Simulation summary

- KCrS2O8 (P-3), N substituting for O (4-fold site), 1 in 24: HSE (remark: doubtful) calculated width of the largest electronic gap close to E_F 2.334 eV, calculated E_gap (HOMO-LUMO) 1.865 eV, total magnetic moment per cell 8 μB, highest spin magnetic moment among all atomic sites 2.849 μB
- CsCu2Cl2I (P21/m), neutral I interstitial, 24-atom cell, from the pure elements: DFT-LDA (remark: doubtful: it includes the strain energy of another functional's geometry) formation enthalpy -0.21 eV
- Ag₂Al (P2₁/m, No. 11), (010) facet, 10.4 Å thick film: EAM (force field) surface energy per unit area 1.11 J/m2
- Ag2Te2Se (P-1), Mn substituting for Ag (next to 3 Ag and 5 Te), 1 in 12: GGA-PBEsol avg. dopant–NN distance (8 neighbors) 3.065 Å, lattice volume change on a per-atom basis 4.476 %
- Zr₂CoNiSb₂ (I4̄2d, No. 122), (110) facet, 8.5 Å thick film: DFT-LDA calculated band gap 0.00 eV
- BaCuAsS₄ (I4̄, No. 82), neutral As antisite on the Cu site (AsCu), pure-element reservoirs, 28-atom supercell: DFT-LDA (remark: doubtful: it includes the strain energy of another functional's geometry) formation enthalpy 1.13 eV
- MnGaGe (P4/nmm, No. 129), Ga-site Pb (PbGa), 1 out of 8: PET-OMat-S (machine-learned potential) substitution energy E_sub 1.63 eV
- PtPd₈ (I4/mmm, No. 139): optB88-vdW average DOS within approximately ±0.2 eV of the Fermi level 2.124 states/eV per atom
- La4Zn2In (R-3m), neutral In-on-La antisite (10-fold site), 28-atom cell: HSE average DOS within approximately ±0.4 eV of the Fermi level 0.711 states/eV per atom
- ZrCo₂BSi (I4mm, No. 107), B-site Al (AlB), 1 out of 5: r²SCAN substitution energy E_sub 1.09 eV
- Ni₂PtAgCu₄ (Pmm2, No. 25): GGA-PBEsol average DOS within approximately ±0.4 eV of the Fermi level 0.829 states/eV per atom, G_H 65.41 GPa, Young's modulus (Voigt–Reuss–Hill average) 175.8 GPa, maximum zone-centre vibrational frequency of the computational cell 263.8 cm^-1, E_mix (ref. Ni₃AgCu₄ and Pt₃AgCu₄, both Pmm2) -19.12 meV atom⁻¹, polycrystalline Poisson's ratio ν (Hill average) 0.344
- GaAl₅GeBN₈ (P1, No. 1), two solute atoms near each other: PET-OMAD-S+D3(BJ) (machine-learned potential) pair association energy (negative favors association) 1.689 eV
- CaIn₂PbBr₆ (R3, No. 146): HSE reciprocal of the direction-averaged inverse hole effective mass 2.740 m0
- BaSr₂Ga₂Si₂, slab cut parallel to the (010) plane, ~12 Å thick, indexed on the ordered crystal's axes, outermost Ba replaced by Ca: HISS calculated band gap 0.00 eV
- Ti₃Ge₂ (P4/mbm, No. 127), (100) facet, 6.7 Å thick film: MS0 average DOS within approximately ±0.2 eV of the Fermi level 1.200 states/eV per atom
- MgNi₅Te₆ (P3̄1m, No. 162): HSE calculated band gap 0.00 eV
- GdScO₃ (P2₁/m, No. 11): GGA-PBEsol volume per atom 13.7 Å^3/atom [measured: GdScO3 (Pnma): volume 12.47 Å³/atom (diffraction)]
- Mg₂MnRh₃ (P4/mmm, No. 123), neutral Mn antisite on the Rh site (MnRh) (8-fold site), pure-element reservoirs, 24-atom supercell: vdW-DF2 (remark: doubtful: it includes the strain energy of another functional's geometry) formation enthalpy 1.57 eV
- Mg₂VI₆ (P3̄1m, No. 162): PET-OMat-S+D3(BJ) (machine-learned potential) single-crystal elastic constant C44 4.95 GPa, polycrystalline Poisson's ratio ν (Hill average) 0.257
- RuAgO4 (P-1), (010) surface, 9.6 Å film: r²SCAN surface energy per unit area 0.40 J/m2
- SrAgCuSi₂ (I4̄m2, No. 119), Ag-site Cd (CdAg), 1 out of 5: DFT-LDA average DOS within approximately ±0.4 eV of the Fermi level 0.304 states/eV per atom
- Ti₂Co₃Si (P6₃/mmc, No. 194), (101̄0) facet, 8.3 Å thick film: r²SCAN average DOS within approximately ±0.2 eV of the Fermi level 1.057 states/eV per atom
- LaSe₂ (P2₁/c, No. 14), (001) facet, 16.8 Å thick film: DFT-LDA (remark: doubtful: it includes the strain energy of another functional's geometry) surface energy per unit area 0.88 J/m2
- Ge₂Bi₂Se₅, Se-site Br (BrSe) (next to 3 Bi) in a sheet, dopant: Br, 20%: HSE calculated width of the largest electronic gap close to E_F 1.203 eV, calculated E_gap (HOMO-LUMO) 0.000 eV
- O1-NiO2 (P-3m1): HSE12 calculated band gap 2.69 eV
- Ru₂FeAl (P4/mmm, No. 123): r²SCAN average DOS within approximately ±0.4 eV of the Fermi level 0.596 states/eV per atom, spin polarization near E_F 19.39 %, highest spin magnetic moment among all atomic sites 3.009 μB
- RhCu₅ (R32, No. 155), (101̄0) facet, 7.6 Å thick film: MACE-MPA-0 (machine-learned potential) surface energy per unit area 1.63 J/m2
- Cu2ZnSnSe4 (I-42m): HSE calculated width of the largest electronic gap close to E_F 0.703 eV, calculated E_gap (HOMO-LUMO) 0.703 eV [measured: Cu2ZnSnSe4 (I-4): band gap 1.0 eV (direct)]
- CaWO₄ (C2/c, No. 15): HSE calculated width of the largest electronic gap close to E_F 5.702 eV, calculated E_gap (HOMO-LUMO) 5.702 eV
- NbCoTe₂ (P3m1, No. 156): rVV10 single-crystal elastic constant C13 15.29 GPa, single-crystal elastic constant C33 51.30 GPa, single-crystal elastic constant C44 9.12 GPa, polycrystalline Poisson's ratio ν (Hill average) 0.305
- NiAu₂In (P4/mmm, No. 123), neutral In antisite on the Ni site (InNi), pure-element reservoirs, 32-atom supercell: r²SCAN formation enthalpy 0.46 eV
- Ag₂GaBO₄ (I4̄, No. 82): HSE03 volume per atom 11.3 Å^3/atom